compound	symmetry	case	theory	remark	result	expt.
Cs2PbZn2S4	C2/m	-	MACE-MPA-0 (machine-learned potential)	-	cell volume per atom 29.1 Å³/atom	-
HfCuAl5	P4/mmm	-	vdW-DF2	-	average DOS within approximately ±0.4 eV of the Fermi level 0.428 states/eV per atom	-
luzonite Cu3AsS4	-	-	r2SCAN-L	-	average DOS within approximately ±0.4 eV of the Fermi level 0.228 states/eV per atom	-
MgCdSSe (010) surface	Pm, #6	18.7 Å film	HSE	-	calculated band gap 2.83 eV	-
CuBS2	I-42d	Pb substituting for Cu, 25% Pb	GGA-PBEsol	-	calculated largest eigenvalue gap in the neighborhood of the Fermi level 0.415 eV; calculated HOMO-LUMO energy gap ΔEHL 0.000 eV	undoped CuBS2 (I-42d): band gap 3.61 eV (powder, UV-Vis diffuse reflectance)
Ag9Cu	P4/m	(110) surface, 4.5 Å film	LDA	doubtful: the k-mesh, or the interpolation on it, may be too coarse	average DOS within approximately ±0.2 eV of the Fermi level 0.235 states/eV per atom	-
Nb6FeAs2	P-62m	-	r²SCAN	-	formation energy per atom -0.39 eV/atom	-
In2MnZr2S6 (010) surface	C2/m, #12	16.3 Å film	GGA-PBEsol	not the ground state	specific surface energy 0.85 J m-2	-
In2HfCl2Br4	C2/m	(001) surface, 6.0 Å film	r²SCAN	-	IP 6.68 eV	-
SrCa2YPt	P2/m, #10	-	LDA	-	average DOS within approximately ±0.4 eV of the Fermi level 0.781 states/eV per atom	-
Mg2MnAu9	P4/mmm	neutral Au-on-Mg antisite, 24-atom cell	GGA-PBEsol	-	average DOS within approximately ±0.4 eV of the Fermi level 0.356 states/eV per atom; spin polarization near the Fermi level -18.73 %; net spin magnetisation per cell 8.856 μ_B; largest atomic spin magnetic moment 4.189 μ_B	-
Ti3MoRh (001) surface	Cmcm, #63	4.4 Å film	HSE12s	-	work function 4.21 eV	-
RaCdSbF	P4/nmm	Sn substituting for Sb, 1 in 8	GGA-PBEsol	-	substitutional energy 0.68 eV	-
wurtzite ZnSe	P63mc	-	WC	-	calculated largest eigenvalue gap in the neighborhood of the Fermi level 1.343 eV; calculated HOMO-LUMO energy gap ΔEHL 1.343 eV	band gap 2.8 eV (wurtzite, 0 K, direct)
Bi2Se3O10	C2/c, #15	-	MS1	-	calculated largest eigenvalue gap in the neighborhood of the Fermi level 3.935 eV; calculated HOMO-LUMO energy gap ΔEHL 3.935 eV	-
PbSn2S3 (11-20) surface	P-3m1, #164	8.2 Å film	HSE	-	calculated minimum direct band gap 1.536 eV	-
V2O5	Fdd2	N substituting for O (site 1 of 3), 3.33% N	r²SCAN	doubtful: the cells may differ in a second way, such as a distortion that only some of them made, so their differences needn't come from the stated change	ΔV_atom/V_atom -4.730 %	-
Cs2Se3	Cmc21	-	HSE06@PBE	-	calculated band gap 1.60 eV	-
Sc3Ni4P4	C2/m, #12	neutral Ni-on-Sc antisite defect (Ni(Sc)) (6-fold site), 33-atom cell, from the pure elements	r²SCAN	-	E_f 3.72 eV	-
Co3Ni3Cu	R3m, #160	Fe-for-Co substitution (Fe(Co)) (next to 9 Co and 3 Cu), 16.7% Fe	BEEF-vdW	-	average DOS within approximately ±0.4 eV of the Fermi level 1.108 states/eV per atom; spin polarization near the Fermi level -61.18 %; net spin magnetisation per cell 13.88 μ_B; largest atomic spin magnetic moment 2.256 μ_B	-
HfZr3Sb2As2	P3m1, #156	-	r²SCAN	-	unit-cell parameter a 3.926 angstrom; cell length c 13.31 angstrom	-
Nb2WS5Se	Cm, #8	isolated sheet, 1 layer	HSE06+D3(BJ)	doubtful	work function 6.23 eV	-
Ba2Pd6AlSb	R-3m	(11-20) surface, 6.8 Å film	optB88-vdW	doubtful: the cells may differ in a second way, such as a distortion that only some of them made, so their differences needn't come from the stated change	work function 4.00 eV	-
MoWMnAl	F-43m	-	LDA	-	average DOS within approximately ±0.4 eV of the Fermi level 1.052 states/eV per atom; largest atomic spin magnetic moment 0.000 μ_B	-
HfZr2TiO8	Imm2	(100) surface, 10.1 Å film	HSE	doubtful: a label or description may not fit the structure that was computed	IP 7.88 eV	-
VRu	-	(110)-oriented film, about 13 Å thick	r²SCAN	-	work function 4.68 eV	-
Nb3MoCoNiCu2	Pmm2, #25	-	r2SCAN+rVV10	doubtful: it includes the strain energy of another functional's geometry	E_mix (ref. Nb3MoCo2Cu2 and Nb3MoNi2Cu2, both P4mm) -21.88 meV atom⁻¹	-
V7Cr (100) surface	I4/mmm, #139	8.3 Å film	HSE	-	average DOS within approximately ±0.2 eV of the Fermi level 0.934 states/eV per atom	-
BaSrYTaO6	I-4, #82	-	LDA	doubtful: it includes the strain energy of another functional's geometry	E_mix (ref. Ba2YTaO6 and Sr2YTaO6, both I4/m) 5.687 meV atom⁻¹	-
Eu4Zn7CuGa8	I-42m, #121	-	r²SCAN	not the ground state	total magnetic moment per atom 1.39 μ_B/atom	-
SrMg4Ge3	P4/mmm, #123	Ca-for-Sr substitution (Ca(Sr)), 1 in 4	r²SCAN	-	unit-cell parameter a 4.521 angstrom; cell length c 8.774 angstrom; average of the 16 shortest interatomic distances from the doping site 3.503 angstrom; ΔV_atom/V_atom -0.753 %	-
Rb2TiCl4Br2	I4/mmm	(100) surface, 3.6 Å film	HISS	-	calculated band gap 3.85 eV	-